Simulation summary

PET-OMat-S (machine-learned potential) predicts that W2MoNi (Fm-3m) (remark: without LO-TO splitting) has a maximum zone-center phonon frequency (no LO-TO splitting) of 213 cm^-1.
PET-OMat-S (machine-learned potential) predicts that Lu2TeS (R-3m) (remark: without LO-TO splitting) has a maximum zone-center phonon frequency (no LO-TO splitting) of 305 cm^-1.
SevenNet-0 (machine-learned potential) predicts that Mg2GeO4 (Cmc21) (remark: without LO-TO splitting) has a maximum zone-center phonon frequency (no LO-TO splitting) of 733 cm^-1. Experimentally, Mg2GeO4 (Fd-3m) has a highest zone-centre phonon of 777 cm⁻¹ (powder, Raman).
PBEsol gives Pu (Fddd) (+2.4% (010) biaxial strain) (remark: without LO-TO splitting) a maximum zone-center phonon frequency (no LO-TO splitting) of 182 cm^-1.
SevenNet-l3i5 (machine-learned potential) gives Sc6Zn6SnGe2 (C2/m) (remark: without LO-TO splitting) a maximum zone-center phonon frequency (no LO-TO splitting) of 238 cm^-1.
MACE-MPA-0 (machine-learned potential) gives NaAuS2 (C2/m) (remark: without LO-TO splitting) a maximum zone-center phonon frequency (no LO-TO splitting) of 308 cm^-1.
HISS predicts that NiV (P4/mmm) (remark: without LO-TO splitting) has a maximum zone-center phonon frequency (no LO-TO splitting) of 309 cm^-1.
PET-MAD-S 1.6 (machine-learned potential) gives CdPbSe2 (I-42d) (remark: without LO-TO splitting) a maximum zone-center phonon frequency (no LO-TO splitting) of 167 cm^-1.
PBEsol predicts that K5CsSb2 (P3m1) (remark: without LO-TO splitting) has a maximum zone-center phonon frequency (no LO-TO splitting) of 127 cm^-1.
MACE-MPA-0 (machine-learned potential) predicts that PbB2HfO6 (R-3) (remark: without LO-TO splitting) has a maximum zone-center phonon frequency (no LO-TO splitting) of 1167 cm^-1.
r2SCAN+rVV10 predicts that C10H14FeN4O12 (P-1) (under 8 GPa pressure) (remark: without LO-TO splitting) has a maximum zone-center phonon frequency (no LO-TO splitting) of 3563 cm^-1.
MACE-MPA-0 (machine-learned potential) gives Fe2RuCrP4 (Pm) (remark: without LO-TO splitting) a maximum zone-center phonon frequency (no LO-TO splitting) of 396 cm^-1.
rVV10 gives NbSn2TiTe8 (P3m1) (remark: without LO-TO splitting) a maximum zone-center phonon frequency (no LO-TO splitting) of 231 cm^-1.
GAM gives AlIn4P4Sb (Imm2) (remark: without LO-TO splitting) a maximum zone-center phonon frequency (no LO-TO splitting) of 382 cm^-1.
PET-OMat-S (machine-learned potential) gives Ni7CoSi2Ge2 (Pm) (remark: without LO-TO splitting) a maximum zone-center phonon frequency (no LO-TO splitting) of 381 cm^-1.
HSE06+D3 gives CO2 (R-3c) (under 1 GPa pressure) (remark: without LO-TO splitting) a maximum zone-center phonon frequency (no LO-TO splitting) of 2477 cm^-1. Measurements on CO2 (alpha-CO2 (cubic), Pa-3) find a highest zone-centre phonon of 2344 cm⁻¹ (film, 65 K, infrared transmission spectroscopy).
PET-OMat-S (machine-learned potential) gives Co2Pt4AuNi (P4mm) (remark: without LO-TO splitting) a maximum zone-center phonon frequency (no LO-TO splitting) of 234 cm^-1.
HSE06 gives Pd4La2P3 (I-4m2) (remark: without LO-TO splitting) a maximum zone-center phonon frequency (no LO-TO splitting) of 370 cm^-1.
MACE-MPA-0 (machine-learned potential) predicts that HgCd2S2Se (P3m1) (remark: without LO-TO splitting) has a maximum zone-center phonon frequency (no LO-TO splitting) of 261 cm^-1.
MACE-MPA-0 (machine-learned potential) gives Sr2SiH8 (C2/m) (remark: without LO-TO splitting) a maximum zone-center phonon frequency (no LO-TO splitting) of 1968 cm^-1.
PBEsol gives AuMgBa6 (I4/mmm) (remark: without LO-TO splitting) a maximum zone-center phonon frequency (no LO-TO splitting) of 179 cm^-1.
SevenNet-l3i5 (machine-learned potential) gives AgKRbP (P21/m) (remark: without LO-TO splitting) a maximum zone-center phonon frequency (no LO-TO splitting) of 284 cm^-1.
PET-OMat-S (machine-learned potential) gives TiCu2Sr2Se5 (C2/m) (remark: without LO-TO splitting) a maximum zone-center phonon frequency (no LO-TO splitting) of 214 cm^-1.
PBEsol predicts that Ni2RhW (I4/mmm) (remark: without LO-TO splitting) has a maximum zone-center phonon frequency (no LO-TO splitting) of 246 cm^-1.